Compound & Space group & Method & Result & observed \\
\hline
LaYO3 (lanthanum yttriate) & P2_1/m & r2SCAN meta-GGA & calculated Eg^dir 3.25 eV & - \\
K2Ag2MgBr6 & C2/m & r2SCAN+rVV10 & energy above the ground-state hull 80 meV atom⁻¹; atomisation energy per atom 2.99 eV per atom; ρ_calc 4.02 g/cm3 & - \\
KSnSb & P6_3mc & HSE06 hybrid DFT & calculated energy band gap 0.8 eV & band gap 0.54 eV (powder, diffuse reflectance) \\
Sr4GeP4 & P-43n & r2SCAN+rVV10 & band gap pressure coefficient -19.8 meV/GPa; calculated bandgap volume deformation potential αV 1.05 eV; calculated derivative of the smallest direct gap with respect to ln V 1.05 eV; B 53.1 GPa & - \\
Eu4N2HBr & R-3m & r2SCAN meta-GGA & Vzz(N) 0.68 ×10²¹ V/m²; η of the EFG at N 0.00; N NQCC (absolute value) 0.335 MHz; N NQR frequency ν_NQR (highest line) 0.251 MHz; Vzz(H) 0.02 ×10²¹ V/m²; Vzz(Br) 10.2 ×10²¹ V/m² & - \\
Cs2VBr4F2 & C2/m & r2SCAN+U+rVV10 & Vzz(Cs) 4.77 ×10²¹ V/m²; η of the EFG at Cs 0.58; Cs NQCC (absolute value) 0.396 MHz; Cs NQR frequency ν_NQR (highest line) 0.082 MHz; Vzz(V) -1.51 ×10²¹ V/m²; η of the EFG at V 0.01 & - \\
Y5Al2Sb & I4/mcm & r2SCAN meta-GGA & magnitude of the Y spin magnetic moment with spin-orbit coupling 0.18 Bohr magnetons; total spin moment M_spin with spin–orbit coupling (SOC) 2.00 μB per formula unit & - \\
CaY2In & P4/mmm & r2SCAN meta-GGA & E_f -0.3 eV per atom & - \\
CuHgZnF6 & C2/c & r2SCAN+U & width of the fully spin-polarized energy window below the VBM 0.24 eV; energy separation between the spin-up and spin-down conduction band minima 0.03 eV & - \\
Ba8BiSb3At4 & R-3m & r2SCAN+rVV10 & energy above the ground-state hull 0.0 meV atom⁻¹; ρ_calc 5.57 g/cm3; E_form (SOC) -1.498 eV per atom & - \\
Sr3Ca5Mn8O24 & P4/mmm & r2SCAN meta-GGA & mean atomic spin moment of manganese including its induced spin density 2.9 Bohr magnetons & - \\
UIBrF & R3m & r2SCAN+rVV10 & Vzz(I) 6.79 ×10²¹ V/m²; η of the EFG at I 0.12; I NQCC (absolute value) 113 MHz; I NQR frequency ν_NQR (highest line) 33.8 MHz; Vzz(Br) 2.26 ×10²¹ V/m²; η of the EFG at Br 0.23 & - \\